formula  symmetry  system  functional  remark  work function [eV]  experiment
AgSc  -  film with its surfaces parallel to the (110) planes, ~10 Å thick, outermost Sc replaced by Mg  r2SCAN+rVV10  -  3.86  -
(010)-oriented orthorhombic Ni₂GeSi surface  Pmc2₁, orthorhombic  16.9 Å slab  GGA-PBEsol  -  4.47  -
(112̄0)-oriented trigonal VNbN₂ surface  P3m1, trigonal  9.3 Å slab  GGA-PBE  -  3.83  -
GaInSeTe  -  Ge substituting for Ga in a sheet, 1 of 9 replaced  WC  doubtful  4.42  -
C54 TiSi2  Fddd  (010) surface, 6.2 Å film  GGA-PBE  -  4.67  TiSi2 (Fddd): work function = 3.95 eV
(010)-oriented orthorhombic CoFeB₂ surface  Amm2, orthorhombic  8.6 Å slab  GGA-PBE  -  4.75  -
(110)-oriented Heusler Ga₂IrLi surface  -  4.3 Å slab  GGA-PBEsol  -  3.83  -
(110)-oriented orthorhombic AuNi₂Ir surface  Pmmm, orthorhombic  6.5 Å slab  GGA-PBEsol  -  5.34  -
CuSnO2  P4mm  sheet, 2 layers  PBEsol+U  doubtful  5.38  -
delafossite PdCoO2  R-3m  (11-20) surface, 7.2 Å film  GGA-PBEsol  -  4.58  PdCoO2 (R-3m): work function = 7.8 eV (single crystal, (0001) face, scanning tunnelling microscopy)
(110)-oriented tetragonal Cr₂Nb₂CN surface  P4mm, tetragonal  4.3 Å slab  GGA-PBEsol  doubtful  4.05  -
(110)-oriented cubic Fe surface  Fm3̄m, cubic  8.4 Å slab  PW91  doubtful  4.10  Fe (phase not stated): work function = 4.5 eV (single crystal, (110) face, stepped surface)
(010)-oriented orthorhombic NiPtV surface  Imm2, orthorhombic  7.3 Å slab  RPBE  -  4.08  -
(001)-oriented orthorhombic CoP surface  -  8.2 Å slab  GGA-PBEsol  -  5.13  -
(010)-oriented orthorhombic AlCuPt surface  Ima2, orthorhombic  9.8 Å slab  GGA-PBE  -  4.60  -
(112̄0)-oriented hexagonal NbTaC₂ surface  P6̄m2, hexagonal  7.3 Å slab  DFT-LDA  -  4.38  -
MoTaGe₂Si₂  -  film with its surfaces parallel to the (100) planes, approximately 8 Å thick, indexed in the unit cell of the ordered structure  GGA-PBE  -  4.19  -
(101̄0)-oriented trigonal W₅HfN₆ surface  P3̄1m, trigonal  4.3 Å slab  GGA-PBE  -  4.41  -
(100)-oriented orthorhombic W₃NbC₄ surface  Imm2, orthorhombic  4.4 Å slab  GGA-PBE  -  4.33  -
(100)-oriented monoclinic CoRh surface  C2/m, monoclinic  4.2 Å slab  GGA-PBEsol  -  5.17  -
6R-TaSe₂  -  2D slab, thickness of 3 layers  GGA-PBE  -  4.71  TaSe2 (P63/mmc): work function = 5.5 eV (film, 4 layers, in-situ ultraviolet photoemission)
(010)-oriented orthorhombic Ni₄GeSi surface  Pmn2₁, orthorhombic  5.0 Å slab  r²SCAN  -  4.76  -
NbAs2  C2/m  (100) surface, 12.2 Å film  GGA-PBE  -  4.44  -
(101̄1)-oriented rhombohedral Mo₂N surface  R3̄m, rhombohedral  7.3 Å slab  GGA-PBE  -  3.92  Mo2N (phase not stated): work function = 5.33 eV